Experiment gives Pt3Mg (Pm-3m) a formation enthalpy of -178 kJ/mol (powder, 298 K, solution calorimetry in tin).
Task: estimate the DFT-r2SCAN result for Pt$_{3}$Mg (space group Pm$\bar{3}$m).
Answer: ΔH$_{f}$ -0.6 eV/atom

Q: What does DFT-r2SCAN give for La3Cu5 (space group R-3m)?
A: The ΔH$_{f}$ is -0.2 eV/atom.

Task: estimate the DFT-r2SCAN result for Co$_{2}$LaNaO$_{5}$ (space group P2$_{1}$/m).
Answer: ΔH$_{f}$ -2.1 eV/atom

Q: What does HSEsol give for Be$_{7}$Cu$_{16}$PbSrSi$_{7}$Te$_{32}$ (space group P$\bar{4}$2m)?
A: The ΔH$_{f}$ is -0.3 eV/atom.

Task: estimate the DFT-r2SCAN result for Al$_{4}$Ti$_{2}$C$_{5}$ (space group R$\bar{3}$m).
Answer: ΔH$_{f}$ -0.4 eV/atom

Q: What does DFT-PBEsol give for ZnSr$_{2}$O$_{3}$ (space group Immm)?
A: The ΔH$_{f}$ is -2.3 eV/atom.

Task: estimate the DFT-r2SCAN result for KCu2PaSe4 (space group C2/m).
Answer: ΔH$_{f}$ -1.2 eV/atom

Task: estimate the DFT-r2SCAN result for PtNiSi$_{2}$ (space group Pmc2$_{1}$).
Answer: ΔH$_{f}$ -0.6 eV/atom

Task: estimate the r²SCAN+D4 result for CuAl$_{2}$O$_{4}$H (space group Pmn2$_{1}$).
Answer: ΔH$_{f}$ -2.4 eV/atom

Task: estimate the r²SCAN+rVV10 result for NaGa5S8 (space group P-42m).
Answer: ΔH$_{f}$ -0.9 eV/atom

Task: estimate the DFT-r2SCAN result for V$_{3}$Ta$_{5}$Cs$_{8}$N$_{16}$ (space group P$\bar{4}$3m).
Answer: ΔH$_{f}$ -1.1 eV/atom

Task: estimate the DFT-r2SCAN result for Sn$_{2}$W$_{5}$Ta$_{6}$ (space group I4/mmm).
Answer: ΔH$_{f}$ 0.0 eV/atom

Q: What does DFT-r2SCAN give for Sc$_{2}$Be$_{9}$N$_{8}$ (space group P6$_{3}$/mmc)?
A: The ΔH$_{f}$ is -1.3 eV/atom.

Task: estimate the DFT-r2SCAN result for AgBa$_{2}$LiTe$_{2}$F$_{2}$ (space group Pccm).
Answer: ΔH$_{f}$ -2.4 eV/atom

Q: What does DFT-r2SCAN give for ZnCu$_{4}$Ni (space group Cmmm)?
A: The ΔH$_{f}$ is -0.1 eV/atom.

Q: What does DFT-r2SCAN give for In$_{2}$Cd$_{4}$Mg$_{13}$Te$_{18}$ (space group Pmm2)?
A: The ΔH$_{f}$ is -0.8 eV/atom.